Computed values

BaAsSe2F in P-1, #2 by r²SCAN+rVV10 → ratio of bulk to shear moduli (K/G) 1.78, P-wave velocity VP 2.94 km/s, shear wave velocity 1.67 km/s, average acoustic velocity 1.85 km/s, Debye temperature TD 186 K, glass limit of κ_lat 0.40 W/mK
Ga2Mg5Ba in Immm, #71 by r²SCAN (remark: metallic, and in good metals electrons carry most of the heat) → ratio of bulk to shear moduli (K/G) 1.45, P-wave velocity VP 4.79 km/s, shear wave velocity 2.87 km/s, average acoustic velocity 3.17 km/s, Debye temperature TD 323 K, glass limit of κ_lat 0.68 W/mK
Mg4P6ON12 in I-43m, #217 by r²SCAN → ratio of bulk to shear moduli (K/G) 1.77, P-wave velocity VP 9.62 km/s, shear wave velocity 5.46 km/s, average acoustic velocity 6.07 km/s, Debye temperature TD 801 K, glass limit of κ_lat 2.2 W/mK
Ni4NbP16 in C2/c, #15 by r²SCAN (remark: metallic, and in good metals electrons carry most of the heat) → ratio of bulk to shear moduli (K/G) 1.49, P-wave velocity VP 7.52 km/s, shear wave velocity 4.47 km/s, average acoustic velocity 4.95 km/s, Debye temperature TD 601 K, glass limit of κ_lat 1.5 W/mK
beta-GaS in P6_3/mmc, #194 by r²SCAN+rVV10 → ratio of bulk to shear moduli (K/G) 1.60, P-wave velocity VP 4.13 km/s, shear wave velocity 2.41 km/s, average acoustic velocity 2.67 km/s, Debye temperature TD 286 K, glass limit of κ_lat 0.64 W/mK [experiment: Debye temperature 215 K (hexagonal)]
WCe2C2 in P4_2/mnm, #136 by r²SCAN (remark: metallic, and in good metals electrons carry most of the heat) → ratio of bulk to shear moduli (K/G) 1.79, P-wave velocity VP 4.71 km/s, shear wave velocity 2.66 km/s, average acoustic velocity 2.96 km/s, Debye temperature TD 344 K, glass limit of κ_lat 0.85 W/mK
CsCl-type PdHf by r²SCAN (remark: metallic, and in good metals electrons carry most of the heat) → ratio of bulk to shear moduli (K/G) 5.71, P-wave velocity VP 3.92 km/s, shear wave velocity 1.48 km/s, average acoustic velocity 1.68 km/s, Debye temperature TD 190 K, glass limit of κ_lat 0.55 W/mK
AgRu2(P2O7)2 in P-1 by r²SCAN → ratio of bulk to shear moduli (K/G) 2.19, P-wave velocity VP 5.36 km/s, shear wave velocity 2.86 km/s, average acoustic velocity 3.19 km/s, Debye temperature TD 412 K, glass limit of κ_lat 1.2 W/mK
CaCdO2H2Cl2 in P3m1, #156 by r²SCAN+rVV10 → ratio of bulk to shear moduli (K/G) 2.51, P-wave velocity VP 4.70 km/s, shear wave velocity 2.40 km/s, average acoustic velocity 2.69 km/s, Debye temperature TD 323 K, glass limit of κ_lat 0.86 W/mK
Al6Ag5 in C2/m, #12 by r²SCAN (remark: metallic, and in good metals electrons carry most of the heat) → ratio of bulk to shear moduli (K/G) 2.50, P-wave velocity VP 4.93 km/s, shear wave velocity 2.52 km/s, average acoustic velocity 2.82 km/s, Debye temperature TD 330 K, glass limit of κ_lat 0.86 W/mK
ScHfCu2Al4 in Amm2 by r²SCAN (remark: metallic, and in good metals electrons carry most of the heat) → ratio of bulk to shear moduli (K/G) 1.81, P-wave velocity VP 5.87 km/s, shear wave velocity 3.31 km/s, average acoustic velocity 3.68 km/s, Debye temperature TD 435 K, glass limit of κ_lat 1.1 W/mK
Ga2Co4Y2Ca in C2/m, #12 by r²SCAN (remark: metallic, and in good metals electrons carry most of the heat) → ratio of bulk to shear moduli (K/G) 2.33, P-wave velocity VP 4.76 km/s, shear wave velocity 2.49 km/s, average acoustic velocity 2.78 km/s, Debye temperature TD 313 K, glass limit of κ_lat 0.77 W/mK
LuKS2 in R-3m, #166 by r²SCAN → ratio of bulk to shear moduli (K/G) 1.49, P-wave velocity VP 4.49 km/s, shear wave velocity 2.67 km/s, average acoustic velocity 2.96 km/s, Debye temperature TD 303 K, glass limit of κ_lat 0.65 W/mK
PdBa3NaO6 in R-3c, #167 by r²SCAN (remark: metallic, and in good metals electrons carry most of the heat) → ratio of bulk to shear moduli (K/G) 2.10, P-wave velocity VP 4.96 km/s, shear wave velocity 2.68 km/s, average acoustic velocity 2.99 km/s, Debye temperature TD 353 K, glass limit of κ_lat 0.91 W/mK
Ir3S8 in R-3 by r²SCAN → ratio of bulk to shear moduli (K/G) 1.39, P-wave velocity VP 5.69 km/s, shear wave velocity 3.44 km/s, average acoustic velocity 3.81 km/s, Debye temperature TD 443 K, glass limit of κ_lat 1.1 W/mK
Fe3S8 in R-3, #148 by r²SCAN (remark: metallic, and in good metals electrons carry most of the heat) → ratio of bulk to shear moduli (K/G) 1.19, P-wave velocity VP 7.28 km/s, shear wave velocity 4.58 km/s, average acoustic velocity 5.04 km/s, Debye temperature TD 608 K, glass limit of κ_lat 1.5 W/mK
Zr in Ibam by r²SCAN (remark: metallic, and in good metals electrons carry most of the heat) → ratio of bulk to shear moduli (K/G) 3.15, P-wave velocity VP 4.45 km/s, shear wave velocity 2.10 km/s, average acoustic velocity 2.36 km/s, Debye temperature TD 246 K, glass limit of κ_lat 0.59 W/mK [experiment: Zr (P63/mmc): transverse speed of sound 2.25 km/s (polycrystal, 293 K), mean speed of sound 2.692 km/s (polycrystal, 298 K, Debye average of ultrasonic velocities); Zr (hexagonal, P63/mmc): longitudinal speed of sound 4650 m/s (298 K); Zr (phase not stated): Debye temperature 291 K (calorimetric, from low-temperature heat capacity)]
Ni3CoZr2Si4 in P-4m2, #115 by r²SCAN (remark: metallic, and in good metals electrons carry most of the heat) → ratio of bulk to shear moduli (K/G) 2.25, P-wave velocity VP 6.73 km/s, shear wave velocity 3.55 km/s, average acoustic velocity 3.97 km/s, Debye temperature TD 497 K, glass limit of κ_lat 1.4 W/mK
Y2Pd2Si3 in Cmcm by r²SCAN (remark: metallic, and in good metals electrons carry most of the heat) → ratio of bulk to shear moduli (K/G) 1.63, P-wave velocity VP 6.03 km/s, shear wave velocity 3.50 km/s, average acoustic velocity 3.88 km/s, Debye temperature TD 441 K, glass limit of κ_lat 1.1 W/mK
CoAgF6 in P-1, #2 by r²SCAN+U+rVV10 → ratio of bulk to shear moduli (K/G) 1.81, P-wave velocity VP 3.75 km/s, shear wave velocity 2.12 km/s, average acoustic velocity 2.35 km/s, Debye temperature TD 302 K, glass limit of κ_lat 0.82 W/mK
Rh5Fe3 in Cmmm, #65 by r²SCAN (remark: metallic, and in good metals electrons carry most of the heat) → ratio of bulk to shear moduli (K/G) 2.69, P-wave velocity VP 5.62 km/s, shear wave velocity 2.80 km/s, average acoustic velocity 3.14 km/s, Debye temperature TD 393 K, glass limit of κ_lat 1.1 W/mK
Sc3BBi in Pm-3m, #221 by r²SCAN (remark: metallic, and in good metals electrons carry most of the heat) → ratio of bulk to shear moduli (K/G) 1.23, P-wave velocity VP 5.46 km/s, shear wave velocity 3.41 km/s, average acoustic velocity 3.76 km/s, Debye temperature TD 409 K, glass limit of κ_lat 0.91 W/mK
ThCaP2 in R-3m, #166 by r²SCAN+rVV10 → ratio of bulk to shear moduli (K/G) 1.54, P-wave velocity VP 5.08 km/s, shear wave velocity 3.00 km/s, average acoustic velocity 3.32 km/s, Debye temperature TD 336 K, glass limit of κ_lat 0.71 W/mK
InCa2Si in P2_1/m, #11 by r²SCAN (remark: metallic, and in good metals electrons carry most of the heat) → ratio of bulk to shear moduli (K/G) 1.45, P-wave velocity VP 5.02 km/s, shear wave velocity 3.01 km/s, average acoustic velocity 3.33 km/s, Debye temperature TD 328 K, glass limit of κ_lat 0.67 W/mK